First-principles data

We ran DFT (r2SCAN) on a selenium substitutional on chlorine (site 2 of 4) in monoclinic potassium iron chloride KFeCl4 in No. 14 (1 in 16) and found that its theoretical largest energy gap near the Fermi level is 0.873 eV and its theoretical highest occupied to lowest unoccupied eigenvalue gap is 0.873 eV.

In the lab, MgGeN2 (Pna21) shows a band gap of 4.28 eV (film, optical transmittance). When a carbon substitutional on nitrogen (site 2 of 2) in wurtzite-derived MgGeN2 (12.5% C) is calculated with HSE06@PBE, the theoretical largest energy gap near the Fermi level is 1.961 eV, the theoretical highest occupied to lowest unoccupied eigenvalue gap is 1.621 eV, the net spin magnetisation per cell is 1 μB and the maximum spin magnetic moment on a single atom is 0.222 μB.

When As substituting for Se in Sn2S3Se in P3m1 (1 in 4) is calculated with r²SCAN+D3(BJ), the theoretical largest energy gap near the Fermi level is 0.472 eV and the theoretical highest occupied to lowest unoccupied eigenvalue gap is 0.000 eV.

When Cs2PbO3 in Cmc21 is calculated with DFT (PBEsol), the theoretical largest energy gap near the Fermi level is 1.577 eV and the theoretical highest occupied to lowest unoccupied eigenvalue gap is 1.577 eV.